Calculated properties

r²SCAN+D3(BJ)-ATM run on CaAl2S4 (calcium aluminum sulfide) (space group Cccm) finished: theoretical minimum vertical band gap = 4.140 eV [measured: CaAl2S4 (Fddd): band gap 4.83 eV (single crystal, 13 K, optical absorption)]
GW (G₀W₀@HSE06) run on MgMoO4 (magnesium molybdenum oxide) (space group I4_1/a) finished: theoretical minimum vertical band gap = 4.494 eV [measured: MgMoO4 (C2/m): band gap 4.97 eV (single crystal, optical absorption edge)]
HSE06 run on ZnS (zinc sulfide) (space group P3m1), -1% biaxial strain in the (10-10) plane finished: theoretical minimum vertical band gap = 3.329 eV, total energy per atom referenced to zero strain = 1.695 meV per atom, average of the two in-plane principal stresses (tension taken as positive) = -1.373 GPa [measured: unstrained ZnS (β, F-43m): band gap 3.54 eV (300 K)]
PBEsol run on SrGaBS4 (space group P4/nbm) finished: theoretical minimum vertical band gap = 2.406 eV
evGW0@PBEsol run on Sc2S2Te (space group Immm), +4.5% biaxial strain in the (100) plane finished: theoretical minimum vertical band gap = 2.758 eV
PBEsol run on CaHgI2 (calcium mercury iodide) (space group R-3m), +4.5% biaxial strain in the (11-20) plane, other dimensions held finished: theoretical minimum vertical band gap = 3.351 eV
DD-RSH-CAM run on Ca3SeC3 (space group P-6m2), +2% biaxial strain in the (0001) plane, other dimensions held finished: theoretical minimum vertical band gap = 2.893 eV
DD-r²SCANH run on InGa4PAs4 (space group R3m), at 3 GPa finished: theoretical minimum vertical band gap = 1.187 eV
B3LYP run on ordered AlP0.5Sb0.5 (space group P-4m2), +1% biaxial strain in the (110) plane finished: theoretical minimum vertical band gap = 1.859 eV
HSE06 run on Cs2AgIrCl6 (cesium silver iridium chloride) (space group P-3m1) finished: theoretical minimum vertical band gap = 3.592 eV
PBEsol run on CaSrSTe (space group R3m) finished: theoretical minimum vertical band gap = 2.132 eV
DD-RSH-CAM run on Cs2POF5 (space group I4mm) finished: theoretical minimum vertical band gap = 10.21 eV